Calculated properties

formula  space group  system  method  remark  result  experimental value
ordered Na0.5Li0.5HgI3  Cm  -  DFT-r2SCAN  -  ⟨ε_∞⟩ 4.487; direction-averaged n(0) 2.118  -
La2PtAg3  Pmm2  -  HISS  -  electronic DOS in a window of about ±0.4 eV centered on the Fermi energy 0.549 states/eV per atom  -
Ca4MgTe5  Immm  +2% (001) biaxial strain  DFT-r2SCAN  -  V/N 32.2 Å³/atom  -
α-SnS  Pnma  -2.4% biaxial strain in the (010) plane  mBEEF  -  theoretical E_g (direct) 1.352 eV  unstrained SnS (orthorhombic layered, Pnma): smallest direct gap = 1.33 eV (single crystal, 300 K, spectroscopic ellipsometry)
L10 AuCu  P4/mmm  uniaxial strain ∥ [100]: -2%  EAM (force field)  -  V/N 14.0 Å³/atom  unstrained AuCu (P4/mmm): volume = 14.39 Å³/atom (diffraction)
SrGe2Br3Cl3  Cm  -  r²SCAN+rVV10  -  harmonic mean of the directional hole effective masses 1.250 m_0; max. Γ phonon freq. (computed cell) 219.6 cm-1  -
Ta4Nb2Mo5W  I4/mmm  -  PET-OMat-S (machine-learned potential)  -  shear modulus (VRH average) 59.22 GPa; Hill-averaged Young's modulus 163.1 GPa; max. Γ phonon freq. (computed cell) 242.7 cm-1; alloy formation enthalpy from the P4/mmm parent compounds Ta2NbMo3 and Ta2NbW3 0.699 meV atom⁻¹; Poisson's ratio (Voigt–Reuss–Hill average) 0.377; polycrystalline longitudinal sound velocity 4.826 km s⁻¹  -
Ba2RhPd  R3m  +0.75% uniaxial strain along [1-100]  optB88-vdW  -  electronic DOS in a window of about ±0.2 eV centered on the Fermi energy 0.654 states/eV per atom; avg. Fermi velocity v_F 2.682 10⁵ m/s  -
HfZrTiSe6  Cm  -  OFR2  doubtful: it includes the strain energy of another functional's geometry  E_f -1.37 eV atom⁻¹  -
SrIrGe2  R-3m  -  HSE12s  -  lowest zone-center optical phonon frequency (negative if imaginary) -41.00 cm-1  -
TiTaRu2  Cmcm  -  DFT-r2SCAN  -  lattice constant a 6.219 Å; unit cell dimension b 8.815 Å; c-axis lattice parameter 4.398 Å; density ρ 11.87 g/cc; average nearest-neighbor distance ⟨d_NN⟩ 2.682 Å  -
Ca3AuN  Pm-3m  -  DFT-r2SCAN  -  E_f -0.85 eV atom⁻¹  -
WO2  Fm-3m  under 10 GPa  PET-MAD-S 1.6 (machine-learned potential)  -  V/N 9.3 Å³/atom  WO2 (P21/c) at ambient pressure: volume = 11.09 Å³/atom (diffraction)
ordered Mg0.25Cd0.75Te  P-43m  -  DFT-HSE06  -  E_f -0.71 eV atom⁻¹  -
Sn3Cd2HgTe6  P3m1  -  PET-MAD-S 1.6 (machine-learned potential)  -  E_f -0.24 eV atom⁻¹  -
TiIr  Cmmm  -  vdW-DF-C09  -  E_f -0.91 eV atom⁻¹  -
LaNiSn  P63/mmc  -  DFT-r2SCAN  doubtful: it relaxed to a cell whose proportions differ from the given one's by over 8%  lowest zone-center optical phonon frequency (negative if imaginary) 51.26 cm-1  -
MoTiSe2Te2  P2/m  on the lattice of HfTiSe2Te2  rVV10  -  average nearest-neighbor distance ⟨d_NN⟩ 2.693 Å; avg. NN distance at the Mo site (6 neighbors) 2.702 Å  -
SrLaLiSSe2  Cmcm  -  DFT-PBEsol  -  harmonic mean of the directional hole effective masses 0.719 m_0; shear modulus (VRH average) 20.11 GPa; Hill-averaged Young's modulus 52.67 GPa; Poisson's ratio (Voigt–Reuss–Hill average) 0.310; polycrystalline longitudinal sound velocity 3.943 km s⁻¹  -
ordered Cd0.75Zn0.25Se0.75Te0.25  Pm  (010) in-plane biaxial strain of -2.4%, no out-of-plane cell relaxation  DFT-r2SCAN  without LO-TO splitting  highest optical phonon frequency at Γ 228 cm-1  -
Zr3SSeTe4  P3m1  -2% (0001) biaxial strain  r²SCAN+rVV10  -  lowest zone-center optical phonon frequency (negative if imaginary) 19.50 cm-1  -
AgSeF6  Fm-3m  -  DFT-HSE06  -  E_f -1.45 eV atom⁻¹  -
AlB2-type NbB2  P6/mmm  -  HISS  -  theoretical E_g 0.00 eV  band gap = 0 eV (a metal, no gap)
Ni2SnSb  P-6m2  -  DFT-r2SCAN  -  phonon-limited basal-plane resistivity at 300 K 6.330 micro-ohm cm; 300 K lattice-scattering resistivity along c 14.58 micro-ohm cm; λ_ep 0.265; mean free path of electrons at 300 K 13.42 nm  -